Computed values

At the PBE+D3(BJ) level, W3MoSe4Te4 [Pmm2] (+2% uniaxial strain along [001], other dimensions held) shows a directionally averaged hole effective mass (harmonic mean) of 1.144 m_0, an energy relative to the unstrained structure of 4.075 meV atom⁻¹ and a σ (uniaxial, tension positive) of 2.959 GPa.

According to DFT (r2SCAN), Y2Al3BN6 [Cm] (3 GPa) (remark: doubtful) has an effective mass of electrons of 0.51 m_0.

According to PET-OMat-S (machine-learned potential), BiScAl2O6 [R3] (remark: without LO-TO splitting) has a highest phonon wavenumber at q = 0 (without LO–TO splitting) of 696 cm⁻¹.

According to revPBE, Cd4Se3Te [P3m1] (-1.2% biaxial strain in the (0001) plane) (remark: doubtful: the gap is so narrow that the bands may be crossed or inverted) has a calculated smallest valence-to-conduction band gap at the same k-point of 0.111 eV.

At the GFN1-xTB (tight binding) level, BN [P-6m2] (under biaxial strain of -1.5% in the (0001) plane) (remark: doubtful) shows a directionally averaged hole effective mass (harmonic mean) of 1.794 m_0.

As measured, unstrained NiAl (Pm-3m) has a density of 5.86 g/cm³. According to DFT (PBEsol), NiAl [R-3m] (-1.6% uniaxial strain along [1-100]) has a c lattice constant of 11.60 Å, a density of 5.863 g cm⁻³, a mean nearest-neighbour distance of 2.478 Å, a distance from aluminum to the closest atom in its first coordination shell of 2.478 Å, a maximum first-shell bond length around aluminum of 2.727 Å and a ⟨ε⊥⟩ of 0.555 %.

According to SCAN, KPb2Br5 [I4/mcm] (remark: doubtful: it includes the strain energy of another functional's geometry) has a formation energy from the elements of -1.37 eV/atom.

According to PET-OMat-S (machine-learned potential), HfSe2 [I-42d] has an arithmetic mean of the Voigt and Reuss shear moduli of 5.26 GPa, a polycrystalline Young's modulus (Hill) of 12.72 GPa, a second-order elastic constant C11 of 13.62 GPa, a second-order elastic constant C12 of -0.08 GPa, a second-order elastic constant C13 of 6.61 GPa and a second-order elastic constant C33 of 16.88 GPa.

According to rVV10, WMoTe4 [P-6m2] (uniaxial [1-100] strain of +1.6%) has a calculated smallest valence-to-conduction band gap at the same k-point of 0.786 eV.

In the lab, unstrained Si (4-layer polytype, P63/mmc) shows a band gap of 1.2 eV (optical transmission). At the hybrid DFT (HSE06) level, hexagonal diamond Si [P6_3/mmc] (under biaxial strain of +1.2% in the (0001) plane) shows a calculated energy band gap of 0.96 eV.

At the PET-MAD-S 1.6 (machine-learned potential) level, AuAlSn2 [P-3m1] shows a bulk modulus B of 70 GPa.

At the GFN1-xTB (tight binding) level, InGa3Al2P6 [P-4m2] (-3% biaxial strain in the (110) plane) shows an energy relative to the unstrained structure of 14.04 meV atom⁻¹ and a mean in-plane stress (negative in compression) of -3.462 GPa.

According to AM05, ScPb2SbO6 [Imm2] (under biaxial strain of -2.4% in the (100) plane) has a calculated smallest valence-to-conduction band gap at the same k-point of 2.776 eV.

According to DFT (PBEsol), Ta3MoSi4 [Pm] has a calculated energy band gap of 0.00 eV.

According to DFT (r2SCAN), Mn3Fe3Si2 [P-6m2] has a net spin moment of 1.56 μB per atom.

At the DFT (PBEsol) level, hcp Co [P63/mmc] (remark: doubtful) shows a mean Fermi velocity ⟨vF⟩ of 3.463 10⁵ m/s.

At the r2SCAN+rVV10 level, Sb [Pm-3m] (at 0.5 GPa) shows a density of states at the Fermi level of 0.442 states/eV per atom and a mean Fermi velocity ⟨vF⟩ of 16.80 10⁵ m/s.

As measured, NiS (R3m) has a volume of 14.02 Å³/atom (diffraction). At the DFT (PBEsol) level, NiS [Fm-3m] shows a cell volume per atom of 12.6 Å3/atom.

At the PET-OMat-S (machine-learned potential) level, In5Al2GaSe8 [C2] (remark: without LO-TO splitting) shows a highest phonon wavenumber at q = 0 (without LO–TO splitting) of 352 cm⁻¹.

At the DFT (LDA) level, VCl2 [C2/m] (-3% (001) biaxial strain, out-of-plane dimension fixed) (remark: doubtful) shows a directionally averaged hole effective mass (harmonic mean) of 6.793 m_0.

At the DFT (PBE) level, PtIr3GeSi3 [Pm] shows a calculated energy band gap of 0.00 eV.

According to PET-OMAD-S (machine-learned potential), Rb2MoO4 [Fd-3m] has a bulk modulus B of 35 GPa.

According to MACE-MPA-0 (machine-learned potential), NbP [I41md] has a cell volume per atom of 15.5 Å3/atom.

Experiment gives CaBr2 (Pnnm) a = 6.584, b = 6.871, c = 4.342 Å (diffraction, on the paper's own axes). Experiment gives unstrained CaBr2 (Pnnm) a density of 3.353 g/cm³ (given as specific gravity). At the DFT (PBEsol) level, CaCl2-type CaBr2 [Pnnm] (uniaxial [010] strain of -1%) shows a lattice constant a of 6.544 Å, a cell parameter along the b axis of 6.782 Å, a c lattice constant of 4.311 Å, a density of 3.469 g cm⁻³, a mean nearest-neighbour distance of 2.871 Å and a distance from calcium to the closest atom in its first coordination shell of 2.871 Å.